DFT results

## Ni5GaSe2 (I4/mmm), -3% biaxial strain in the (001) plane
r2SCAN+rVV10 results
density of states within about 0.2 eV of the Fermi level: 0.451 states/eV per atom
energy relative to the unstrained cell: 17.80 meV/atom
mean in-plane stress, positive in tension: -7.097 GPa

## cubic BaZrO3 (Pm-3m), -1% biaxial strain in the (110) plane
DFT (r2SCAN) results
remark: doubtful
hole mass (harmonic mean over directions): 1.258 m_e

## CsNa2PO4 (I-42m)
DFT-PBEsol results
static dielectric constant: 7

## CsSiN (P4/nmm)
DFT (r2SCAN) results
remark: doubtful
hole mass (harmonic mean over directions): 2.246 m_e

## Ag2CuIn2 (C2/m), -1.5% biaxial strain in the (010) plane
OFR2 results
density of states within about 0.2 eV of the Fermi level: 0.282 states/eV per atom

## Y3NiCd2 (P-3m1)
DFT (r2SCAN) results
density of states within about 0.2 eV of the Fermi level: 0.616 states/eV per atom

## C10H6Te2 (P-1), at 0.5 GPa
r2SCAN+D3(BJ) results
volume: 12 Å³/atom
expt.: C10H6Te2 (P-1) at ambient pressure: volume 13.11 Å³/atom (298 K, diffraction)

## MgV2O4 (I41/amd)
DFT-PBEsol results
volume: 10 Å³/atom
expt.: MgV2O4 (Fd-3m): volume 10.66 Å³/atom (diffraction)